With DFT-r2SCAN, we obtain for Al5AsSb4 [Cm] an average nearest-neighbor distance at the 4-coordinate Al site of 2.633 Å.

When In (I4/mmm) is measured, the volume is 26.02 Å³/atom (diffraction). With GAM, we obtain for In [P63/mmc] (initial symmetry P63/mmc) a volume of 27.5 Å^3/atom.

As measured, unstrained CuSbS2 (orthorhombic chalcostibite, Pnma) has a smallest direct gap of 1.41 eV (powder, UV-VIS-NIR diffuse reflectance). Calculations on chalcostibite CuSbS2 ((100) plane strained biaxially by -1.2%) with DFT-r2SCAN yield a calculated direct gap E_g,dir of 1.111 eV.

With GAM, we obtain for CaPdGe [P63/mmc] (remark: doubtful: it relaxed to a cell whose proportions differ from the given one's by over 8%) a calculated band gap E_g of 0.00 eV.

Calculations on GaAsO4 [I41/amd] with WC yield a calculated band gap E_g of 1.74 eV.

With optB86b-vdW, we obtain for Ta2Al5Co [Cmmm] (remark: not the ground state) an average DOS within approximately ±0.4 eV of the Fermi level of 0.706 states/eV per atom, a DOS spin polarization near E_F of -12.28 % and a max. atomic spin moment m_s of 1.572 μ_B.

With PET-OMat-S (machine-learned potential), we obtain for Y3NbRu4 [P4/mmm] a heat of formation of -0.29 eV per atom.

Calculations on Cd2HfSnO6 [R3] ((0001) plane strained biaxially by -1.5%) with DFT-r2SCAN yield a volume of 12.4 Å^3/atom.

With DFT-HSE06, we obtain for Rb2MnCl5Br [I4mm] a heat of formation of -1.49 eV per atom.

With r2SCAN+SOC, we obtain for Sr2ZnNAs [P21/m] (at the lattice parameters of Ba2ZnNAs) a calculated direct gap E_g,dir of 0.732 eV.

Calculations on rhombohedral GeSe with DFT-PBEsol yield an elastic stiffness constant C44 of 44.10 GPa, a highest Gamma-point phonon wavenumber of the calculated cell of 130.5 1/cm, a Poisson's ratio ν_H in the Hill approximation of 0.209, a polycrystalline P-wave velocity of 4.053 km s⁻¹, a speed of sound (shear waves, polycrystal) of 2.457 km s⁻¹ and a Debye temperature Θ_D from the average sound velocity of 288.9 K.

Calculations on antiperovskite Sr3SnO ((001) plane strained biaxially by -1.2%) with DFT-HSE06 yield an energy difference ΔE with respect to the unstrained lattice of 3.335 meV atom⁻¹.

Calculations on Pd2In3 [P-3m1] (+2.4% uniaxial strain along [0001]) with TM yield a volume of 19.8 Å^3/atom.

With PET-OMat-S (machine-learned potential), we obtain for NiCdGa [Amm2] a volume of 17.6 Å^3/atom.

With PET-MAD-S 1.6 (machine-learned potential), we obtain for SrZn3Si [I4mm] an elastic stiffness constant C44 of 51.96 GPa, a Poisson's ratio ν_H in the Hill approximation of 0.229, a polycrystalline P-wave velocity of 4.666 km s⁻¹, a speed of sound (shear waves, polycrystal) of 2.765 km s⁻¹ and a Debye temperature Θ_D from the average sound velocity of 341.0 K.

Calculations on CaAu2AgZn2 [P-3m1] (-3% biaxial strain in the (0001) plane) with DFT-r2SCAN yield a volume of 18.8 Å^3/atom.